According to DFT (r2SCAN), CsCuScS3 (Cmcm) has a cell volume per atom of 24 Å³ per atom. According to DFT (r2SCAN), ordered Ba0.5Ca0.5N2 (C2) has a cell volume per atom of 16 Å³ per atom. At the r2SCAN+rVV10 level, K3PuZr2Te6 (C2/m) shows a cell volume per atom of 33 Å³ per atom. According to DFT (r2SCAN), Ag4Au5Sn (P4/mmm) has a cell volume per atom of 18 Å³ per atom. According to DFT (r2SCAN), Er3BeCrS7 (P63) has a cell volume per atom of 19 Å³ per atom. According to r2SCAN+rVV10, Pb3GaCl7 (C2/m) has a cell volume per atom of 29 Å³ per atom. At the DFT (r2SCAN) level, Sc5Ga (Cmmm) shows a cell volume per atom of 22 Å³ per atom. At the DFT (r2SCAN) level, Ca2PdAu3Ga4 (P-4m2) shows a cell volume per atom of 20 Å³ per atom. At the DFT (r2SCAN) level, HfNb4Mo5 (P4/mmm) shows a cell volume per atom of 17 Å³ per atom. At the r2SCAN+rVV10 level, Na2TlBiSe4 (P2/m) shows a cell volume per atom of 26 Å³ per atom. At the DFT (r2SCAN) level, ordered Hf0.625Zr0.375 (Pmm2) shows a cell volume per atom of 23 Å³ per atom. According to DFT (r2SCAN), ordered Ba0.5Ca0.5RhN (P-4m2) has a cell volume per atom of 18 Å³ per atom. At the DFT (r2SCAN) level, ordered Mg0.5Zn2.5Au2 (C2/m) shows a cell volume per atom of 16 Å³ per atom. At the DFT (r2SCAN) level, ZnGa12Al6 (R-3) shows a cell volume per atom of 18 Å³ per atom. At the r2SCAN+rVV10 level, RbAg2AsSe4 (I222) shows a cell volume per atom of 27 Å³ per atom. In the lab, Rb2S5 (P212121) shows a volume of 28.90 Å³/atom (diffraction). At the r2SCAN+rVV10 level, Rb2S5 (P212121) shows a cell volume per atom of 28 Å³ per atom. Experiment gives Ti2Cd (I4/mmm) a volume of 18.36 Å³/atom (diffraction). At the DFT (r2SCAN) level, Ti2Cd (I4/mmm) shows a cell volume per atom of 18 Å³ per atom. Experiment gives BaCrO4 (Pnma) a volume of 15.38 Å³/atom (diffraction). At the DFT (r2SCAN) level, BaCrO4 (I41/a) shows a cell volume per atom of 16 Å³ per atom. According to DFT (r2SCAN), La2Ni3IrSn4 (P-4m2) has a cell volume per atom of 21 Å³ per atom. At the DFT (r2SCAN) level, Y4CuTe (Pnma) shows a cell volume per atom of 27 Å³ per atom. At the DFT (r2SCAN) level, Tl3HgCd2F9 (P-3m1) shows a cell volume per atom of 18 Å³ per atom. According to r2SCAN+U, TlMnScF6 (P312) has a cell volume per atom of 18 Å³ per atom. At the r2SCAN+U level, K8Co3O8 (C2/m) shows a cell volume per atom of 21 Å³ per atom. As measured, FeSi2 (P4/mmm) has a volume of 12.88 Å³/atom (diffraction). According to DFT (r2SCAN), FeSi2 (C2/m) has a cell volume per atom of 12 Å³ per atom.